Computed values

Task: estimate the r2SCAN+D3(BJ) result for InTe in R3̄m (-1.6% biaxial strain in the (0001) plane).
Answer: calculated smallest valence-to-conduction band gap at the same k-point 1.016 eV
As measured, unstrained InTe (tetragonal TlSe-type, I4/mcm) has a band gap of 0.4 eV (77 K, scanning tunnelling spectroscopy).

Task: estimate the hybrid DFT (HSE06) result for AlCa₂F₈ in C2/m (+1.5% shear strain between [100] and [010]).
Answer: calculated bandgap 0.00 eV

Q: What does DFT (PBEsol) give for NbP₄ in C2/c?
A: The average DOS within approximately ±0.2 eV of the Fermi level is 0.417 states/eV per atom, the arithmetic mean of the Voigt and Reuss shear moduli is 60.10 GPa, the E_VRH is 156.1 GPa, the Poisson's ratio νH in the Hill approximation is 0.298, the longitudinal sound speed in the polycrystalline material is 7.027 km/s and the shear sound speed (polycrystalline) is 3.766 km/s.

Task: estimate the DFT (r2SCAN) result for NiPZn in I4/mmm (on the lattice of MgNiP).
Answer: ρλ along the c-axis 25.47 10⁻¹⁶ Ω m²

Task: estimate the hybrid DFT (HSE06) result for MgPb₃Se₂Te₂ in R3m.
Answer: atomic volume 29.7 Å³ per atom

Q: What does r2SCAN+SOC give for HfPt₂Zr₃ in P4mm?
A: The formation energy from the elements is -0.78 eV per atom.

Q: What does PET-OMat-S (machine-learned potential) give for Ge₃LaOs in I4mm?
A: The formation energy from the elements is -0.52 eV per atom.

Q: What does hybrid DFT (HSE06) give for OSc₂Ti in P6₃/mmc?
A: The atomic volume is 15.9 Å³ per atom.

Task: estimate the DFT (PBEsol) result for HgMg3Se3Te in P3m1 (+2.4% biaxial strain in the (11-20) plane).
Answer: minimum optical phonon frequency ω_min at the Γ point (imaginary modes negative) 23.18 cm^-1

Q: What does sX-LDA give for GeSi₅ in Imm2 (+2% uniaxial strain along [001])?
A: The calculated smallest valence-to-conduction band gap at the same k-point is 1.351 eV.

Task: estimate the DFT (PBEsol) result for Cs₂SiTe₄Zn in I4̄2m.
Answer: compression modulus 19 GPa

Task: estimate the DFT (PBEsol) result for palmierite-type O₈Sr₃V₂ (-3.6% biaxial strain in the (0001) plane).
Answer: strain energy Es 16.22 meV per atom and average in-plane stress (tensile positive) -5.578 GPa

Task: estimate the N12 result for kagome-staircase Ni₃O₈V₂.
Answer: calculated bandgap 0.47 eV
Experimentally, it has a band gap of 2.35 eV (Kagome staircase, commensurate antiferromagnetic state, single crystal, 1.6 K, optical absorption).

Q: What does DFT (r2SCAN) give for Rh₂SnTi in I4/mmm (remark: without LO-TO splitting)?
A: The highest phonon wavenumber at q = 0 (without LO–TO splitting) is 254 cm^-1.

Task: estimate the LAK result for CGeSi₂ in P4̄m2 (remark: doubtful: it includes the strain energy of another functional's geometry).
Answer: ΔE_mix vs. F4̄3m SiC and F4̄3m SiGe 507.6 meV per atom

Q: What does HISS+SOC give for Al₂As₂GaInSb₂ in Pm (-1.5% biaxial strain in the (010) plane)?
A: The atomic volume is 26.3 Å³ per atom.

Task: estimate the DFT (r2SCAN) result for CuGdO₂ in P6₃/mmc (at 4.5 GPa).
Answer: largest on-site spin moment 6.906 μB

Task: estimate the PET-MAD-S 1.6 (machine-learned potential) result for Hg₅STe₄ in R3m.
Answer: formation energy from the elements -0.19 eV per atom

Q: What does PBEsol+DMFT give for C₄MoSi₂Ti in P3m1 (at 4 GPa)?
A: The maximum PM-phase persistent d-shell moment is 0.181 μB, the highest instantaneous on-site magnetic moment of the d electrons is 1.759 μB and the mass enhancement m*/m is 1.152.

Task: estimate the PET-MAD-S 1.6 (machine-learned potential) result for MgS₂Se₂Te₂Zn₅ in P1.
Answer: atomic volume 24.0 Å³ per atom

Task: estimate the hybrid DFT (HSE06) result for Rh₂SrZr in P4/mmm.
Answer: C13 53.22 GPa, C33 170.1 GPa, C44 29.79 GPa, Poisson's ratio νH in the Hill approximation 0.315, longitudinal sound speed in the polycrystalline material 4.399 km/s and shear sound speed (polycrystalline) 2.285 km/s

Q: What does DFT (PBEsol) give for SrAg2P2 in I4/mmm?
A: The average DOS within approximately ±0.2 eV of the Fermi level is 0.369 states/eV per atom, the direction-averaged ωp is 3.314 eV, the free-carrier plasma energy in the ab plane is 2.774 eV, the Drude plasma energy ħω_p along the c axis is 4.190 eV, the orientationally averaged ρλ figure of merit is 20.34 10⁻¹⁶ Ω m² and the in-plane ρλ product is 34.60 10⁻¹⁶ Ω m².

Task: estimate the hybrid DFT (HSE06) result for MnV₂ in I4/mmm (-1.5% biaxial strain in the (110) plane) (remark: without LO-TO splitting).
Answer: highest phonon wavenumber at q = 0 (without LO–TO splitting) 408 cm^-1

Task: estimate the PBEsol+U result for BiNbO₆Pb₂ in P4/mmm.
Answer: average DOS within approximately ±0.2 eV of the Fermi level 0.213 states/eV per atom